Formula, Symmetry, Case, observed, Theory, Remark, Result
InGa5P6, No. 156, shear strain of +3.6% between the [1-100] and [11-20] directions, -, DFT-PBEsol, -, calculated bandgap energy 0.7 eV
Ir3Al4, No. 12, -, -, DFT-PBE, -, atomic volume 17 Å³/atom
TiCo2Hg, No. 225, -, -, DFT-r2SCAN, without LO-TO splitting, highest phonon wavenumber at q = 0 (without LO–TO splitting) 234 cm^-1
Ag, R-3m, -3% uniaxial strain along [1-100], unstrained Ag (Fm-3m): volume 16.87 Å³/atom (diffraction), DFT-r2SCAN, -, atomic volume 17 Å³/atom
Pd2AgRu, No. 225, -, -, DFT (LDA), -, density of states within about 0.2 eV of the Fermi energy 1.214 states/eV per atom; Fermi-surface average of vF 2.265 10⁵ m/s; DOS spin polarization near EF -23.97 %; maximum atom-resolved spin moment 1.495 Bohr magnetons
ordered AlP0.6As0.4, No. 119, -, -, LAK, -, calculated minimum direct band gap 2.365 eV
LaIr3Ge2, No. 191, -1.5% [1-100] uniaxial strain, -, DFT-PBEsol, -, atomic volume 17 Å³/atom
Nb6CoCu, No. 200, "uniaxially strained by +1.6% along [001], zero transverse strain", -, SevenNet-l3i5 (machine-learned potential), -, elastic strain energy 3.409 meV atom⁻¹; applied uniaxial stress (σ > 0 for tension) 3.999 GPa
Li2TiWO6, No. 83, -, -, PET-MAD-S 1.6 (machine-learned potential), -, Hill shear modulus 97.48 GPa; E_VRH 240.9 GPa; elastic constant C11 244.9 GPa; elastic constant C12 102.7 GPa; elastic constant C13 61.28 GPa; elastic constant C33 453.3 GPa
rhombohedral WS2, -, -3% (0001) biaxial strain, "unstrained WS2 (3R, R3m): smallest direct gap 2.06 eV (77 K, A exciton transition energy, exciton binding not added)", PBE0@PBE, -, calculated minimum direct band gap 3.563 eV
PbCuPF, No. 123, -, -, SCAN, doubtful: it includes the strain energy of another functional's geometry, ΔHf -0.6 eV/atom
ordered InP0.125As0.875, No. 146, -1.5% [1-100] uniaxial strain, -, PET-OMat-S+D3(BJ) (machine-learned potential), -, elastic strain energy 1.214 meV atom⁻¹; applied uniaxial stress (σ > 0 for tension) -0.991 GPa
Ga2TeSe, P-6m2, "-3% biaxial strain in the (0001) plane, other dimensions held", -, PBE+D3(BJ), -, conduction-band effective mass 0.27 m0
In2Ga3AlAs6, No. 156, -, -, SevenNet-0+D3(BJ) (machine-learned potential), -, ΔHf -0.3 eV/atom
B1 LaTe, -, -, "formation enthalpy -279.2 kJ/mol (298 K, Knudsen effusion mass spectrometry)", WC, -, ΔHf -1.6 eV/atom
HfZr4Ti3Si8, No. 6, -0.75% (001) biaxial strain, -, DFT-PBE, -, longest center-to-vertex distance in the Ti coordination polyhedron 2.834 Å; strain along the (001) plane normal 0.395 %
Bi2S3, -, "freestanding sheet, -1% in-plane biaxial strain", -, PBE0@PBE, -, calculated bandgap energy 2.4 eV
NaLaHf2O6, P4/mmm, -, -, DFT-PBE, doubtful, hole effective mass (harmonic mean over directions) 1.648 m0
ordered Hf0.5Zr0.5O2, No. 7, -1% (100) biaxial strain, -, DFT-PBEsol, -, atomic volume 11 Å³/atom
Fe2Ni, I4/mmm, -, -, DFT-PBE, -, ΔHf 0.0 eV/atom
TiMo, No. 65, -, -, DFT-r2SCAN, -, ΔHf -0.1 eV/atom
YTeI, -, freestanding sheet, -, DFT-PBEsol, -, conduction-band effective mass 0.62 m0
Fe3Co3Si2, No. 160, -1.5% (0001) biaxial strain, -, DFT (LDA), doubtful, density of states within about 0.2 eV of the Fermi energy 0.389 states/eV per atom; DOS spin polarization near EF 8.21 %
MgCoF4, No. 65, -, -, revTPSS, doubtful: it includes the strain energy of another functional's geometry, ΔHf -2.6 eV/atom
SrTeO3, No. 11, -, -, DFT-PBEsol, doubtful, calculated bandgap energy 1.7 eV
DyZnPO, R-3m, -, a = 3.891 Å, DFT-PBEsol, -, ρ_calc 7.098 g/cc; nearest-neighbor distance averaged over all atoms 2.303 Å; unit-cell parameter a 3.840 Å; cell length c 30.20 Å; average of the 4 shortest interatomic distances from the Dy site 2.275 Å
VNbCN, P3m1, -, -, DFT-PBE, -, atomic volume 10 Å³/atom
PtMo3Te8, No. 25, +0.75% (010) biaxial strain, -, DFT (LDA), -, calculated bandgap energy 0.0 eV
rock-salt GeSe, Fm-3m, -, "GeSe (Pnma): smallest direct gap 1.15 eV (single crystal, room-temperature absorption)", DFT-PBE, -, calculated minimum direct band gap 0.151 eV
YScSi2O7, No. 5, +0.75% (001) biaxial strain, -, DFT-PBE, doubtful, hole effective mass (harmonic mean over directions) 2.342 m0
ordered In0.5Al0.5, No. 65, -, -, DFT-PBEsol, -, ρ_calc 5.463 g/cc; nearest-neighbor distance averaged over all atoms 3.046 Å; unit-cell parameter a 3.046 Å; lattice parameter b 5.316 Å; cell length c 5.324 Å; average of the 10 shortest interatomic distances from the In site 3.061 Å
Cs2SnI6, Fm-3m, -1.5% biaxial strain in the (001) plane, "unstrained Cs2SnI6 (Fm-3m): volume 43.67 Å³/atom (293 K, diffraction)", PET-MAD-S 1.6 (machine-learned potential), -, atomic volume 44 Å³/atom